Computed values

rhombohedral TlFeF6 (space group R-3), transition: Néel / r²SCAN+U fit to orders / mean-field Néel temperature by the fit to orders: 18 K / Curie-Weiss temperature by the fit to orders: -45 K / magnon bandwidth by the fit to orders: 3 meV / magnon speed by the fit to orders: 2.0 km/s
cubic NiO (space group Fm-3m), transition: Néel / r²SCAN+U fit to orders / mean-field Néel temperature by the fit to orders: 456 K / Curie-Weiss temperature by the fit to orders: -412 K / magnon bandwidth by the fit to orders: 123 meV / magnon speed by the fit to orders: 42.0 km/s [measured: Curie-Weiss temperature = -1310 K, highest magnon energy = 117 meV (roughly, at 78 K, by inelastic neutron scattering, on a crystal with four domains)]
Sc2Fe3Si (space group P63/mmc), transition: Néel / r²SCAN fit to orders / mean-field Néel temperature by the fit to orders: 1865 K / Curie-Weiss temperature by the fit to orders: 1449 K / magnon bandwidth by the fit to orders: 834 meV / magnon speed by the fit to orders: 47.9 km/s
tetragonal BiFeO4 (space group I41md), transition: Néel / r²SCAN+U fit to orders / mean-field Néel temperature by the fit to orders: 332 K / Curie-Weiss temperature by the fit to orders: -506 K / magnon bandwidth by the fit to orders: 35 meV / magnon speed by the fit to orders: 10.3 km/s